Crystal & Symmetry & System & measured & Theory & Remark & Result \\
\hline
TaWNb2 & Fm-3m & on the lattice of TaWMo2 & - & DFT (PBEsol) & - & electron-phonon coupling constant λ 0.564; 300 K electron mean free path 7.384 nm \\
intermetallic CdPd & P$\bar{6}$m2 & - & - & DFT (r2SCAN) & doubtful & electron-phonon coupling constant λ 0.234 \\
L12 Zr$_3$Al & - & - & - & DFT (r2SCAN) & - & electron-phonon coupling constant λ 0.445; 300 K electron mean free path 4.329 nm \\
WC-type NbN & P-6m2 & -2% uniaxial strain along [11-20] & unstrained NbN (Fm-3m): electron–phonon coupling constant 0.906 (by McMillan's formula) & DFT (PBEsol) & doubtful & electron-phonon coupling constant λ 0.097; 300 K electron mean free path 23.00 nm \\
nickel silicide (Ni$_3$Si) & Pm$\bar{3}$m & under 3 GPa & - & DFT (r2SCAN) & doubtful & electron-phonon coupling constant λ 0.122; 300 K electron mean free path 9.506 nm \\
B2 ZrRu & - & under 6 GPa & - & DFT (r2SCAN) & - & electron-phonon coupling constant λ 0.161; 300 K electron mean free path 35.62 nm \\
Cu & - & under 1.5 GPa & Cu (Fm-3m) at ambient pressure: electron–phonon coupling constant 0.08 (femtosecond pump-probe reflectivity) & DFT (r2SCAN) & - & electron-phonon coupling constant λ 0.123; 300 K electron mean free path 40.66 nm \\
NaCl-type YSb & - & - & - & DFT (r2SCAN) & doubtful & electron-phonon coupling constant λ 0.088; 300 K electron mean free path 33.46 nm \\
In & I4/mmm & -2.4% uniaxial strain along [100] & unstrained In (fct, I4/mmm): electron–phonon coupling constant 0.834 (tunnelling spectroscopy) & DFT (PBEsol) & - & electron-phonon coupling constant λ 0.900; 300 K electron mean free path 9.826 nm \\
CaF2-type PtGa$_2$ & - & under 2 GPa & - & DFT (PBEsol) & - & electron-phonon coupling constant λ 0.662; 300 K electron mean free path 7.822 nm \\
AuIn2 & Fm-3m & at 8 GPa & - & DFT (r2SCAN) & - & electron-phonon coupling constant λ 0.288; 300 K electron mean free path 23.14 nm \\
beta-WB & Cmcm & - & - & DFT (r2SCAN) & - & electron-phonon coupling constant λ 0.674; 300 K electron mean free path 6.197 nm \\